First-principles data

## hcp Ni (space group P6_3/mmc)
GGA-PBEsol results
net moment: 0.67 μB per atom
expt.: Ni (Fm-3m): saturation moment per atom = 0.605 μB (absolute saturation)

## USSe (space group Pnma), +1% uniaxial strain along [100]
rVV10 results
net moment: 0.67 μB per atom
expt.: unstrained USSe (Pnma): saturation moment per atom = 0.3633 μB (2 K, SQUID magnetometry)

## orthorhombic RuCoPtPd (space group Pmmm), on the lattice of FeCoPtPd
PBEsol+SOC results
net moment: 0.51 μB per atom

## MnFe4 (space group C2/m), +2.4% biaxial strain in the (001) plane
GGA-PBEsol results
net moment: 1.89 μB per atom

## monoclinic VNi2Te6 (space group C2/m)
HSE06+D3(BJ) results
net moment: 0.20 μB per atom

## monoclinic Ni2Cu (space group P2/m)
r²SCAN results
net moment: 0.37 μB per atom

## trigonal KLiIrCl6 (space group P312)
MVS results
net moment: 0.11 μB per atom

## Co3Ni3Al5Ge (space group Cmm2), on the lattice of Co3Ru3Al5Ge
GGA-PBEsol results
net moment: 0.16 μB per atom